Simulation summary

Ru₃NiSi₄ in Pm, biaxially strained by -3.6% in the (100) plane, cell otherwise fixed by PBEsol → ⟨d_NN⟩ 2.333 Å, smallest first-neighbour distance of ruthenium 2.338 Å, longest center-to-vertex distance in the Ru coordination polyhedron 2.429 Å
h-WO₃ in P6/mmm by PBEsol → elastic stiffness constant C33 595.0 GPa, elastic stiffness constant C44 59.58 GPa, ν_VRH 0.241, aggregate compressional wave velocity V_P 7.306 km s⁻¹, S-wave velocity of the polycrystalline material 4.269 km s⁻¹, Debye temperature from elastic constants 570.5 K [expt.: WO3 (phase not stated): Debye temperature = 380 K (1 to 55 K, calorimetric, heat capacity)]
MoSe₂, atomically thin sheet, in-plane ε_xx = ε_yy = +3% by Stillinger-Weber (force field) → strain energy E_s 22.46 meV/atom, average in-plane stress (tensile positive) 3.549 N/m
Zn4SSe3 in Cm by Stillinger-Weber (force field) → cell volume per atom 22.1 Å³ per atom
Nb₂SSe₃ in P-6m2, biaxially strained by +0.5% in the (0001) plane by RPBE (remark: doubtful) → density of electronic states g(E) within roughly 0.4 eV on either side of the Fermi level 0.713 states/eV per atom
4H-GaSe, +1% uniaxial deformation along [11-20], cell otherwise fixed by rev-vdW-DF2 → hole conductivity effective mass (directional harmonic mean) 0.177 m₀, strain energy E_s 0.567 meV/atom, σ (uniaxial, tension positive) 0.874 GPa [expt.: GaSe (P63mc): hole mass = 2.16 m_e (film, 1 layer, in the basal plane, room-temperature ARPES)]
InGaAlP₃ in P3m1 by GW (G0W0 from PBE) → theoretical smallest direct gap 1.894 eV
Mg₃FeSi₂O₈ in Pmc2₁, +2.25% strain applied along the [010] axis by r2SCAN → m_e* 2.74 m₀
rhombohedral Sb, -2.4% strain applied along the [0001] axis by PBE → cell volume per atom 31.1 Å³ per atom [expt.: unstrained Sb (R-3m): volume = 29.99 Å³/atom (78 K, diffraction)]
alpha-LiAlO₂, +1% uniaxial deformation along [0001], cell otherwise fixed by PET-OMat-S (machine-learned potential) (remark: doubtful: a control may not isolate what it is meant to, or may not be quite as described; without LO-TO splitting) → ω_max(Γ) 698 cm^-1
RbKCu₂ in Fm-3m, at a pressure of 2 GPa by PBE → theoretical electronic band gap 0.00 eV
Zn₂SSe in Cm, biaxially strained by +1% in the (100) plane by HSE06@PBE → theoretical electronic band gap 2.71 eV
Pt₅ZnSi in P4/mmm by LDA → crystal density 17.19 g/cm³, ⟨d_NN⟩ 2.515 Å, cell parameter a 3.868 Å, unit-cell parameter c 6.901 Å, Zn-site bond length averaged over the 12 nearest neighbours 2.759 Å
Zr₉WMn₃Ni in P6₃/mmc by PBE → max. atomic spin moment m_s 0.000 μ_B
Sn₂CGe in P-6m2 by rev-vdW-DF2 → crystal density 5.688 g/cm³, ⟨d_NN⟩ 2.461 Å, cell parameter a 4.263 Å, unit-cell parameter c 5.974 Å, Sn-site bond length averaged over the 3 nearest neighbours 2.461 Å
HfTiI₈ in P2 by PBE → hole conductivity effective mass (directional harmonic mean) 0.578 m₀
rock-salt BaSe in Fm-3m by r2SCAN → cell volume per atom 36.7 Å³ per atom [expt.: volume = 35.94 Å³/atom (diffraction)]
CaMg₂N₂ in P-3m1 by PBEsol → bulk modulus K 108 GPa
CaCuOSe in Pmmm, on the lattice of CaCuOS by PBE+U (remark: doubtful) → density of electronic states g(E) within roughly 0.2 eV on either side of the Fermi level 0.299 states/eV per atom
PtCo₃Si₄ in Amm2, sheared by +3.38% between the [100] and [001] axes by PBEsol → theoretical electronic band gap 0.00 eV
cubic Ti₂C, biaxially strained by +1% in the (001) plane by r2SCAN → density of electronic states g(E) within roughly 0.4 eV on either side of the Fermi level 0.493 states/eV per atom
InGa₃Se₃S in P3m1, +1.5% strain applied along the [1-100] axis by vdW-DF2 → strain energy E_s 1.149 meV/atom, σ (uniaxial, tension positive) 0.825 GPa
wurtzite SiGe in P63mc by GFN1-xTB (tight binding) → modulus of rigidity (Hill average) 37.98 GPa, VRH-averaged elastic modulus E 97.62 GPa, relative energy vs. the I-4m2 polymorph 31.15 meV/atom
PdNi3In2 in P-6m2 by PBE → density of electronic states g(E) within roughly 0.2 eV on either side of the Fermi level 0.848 states/eV per atom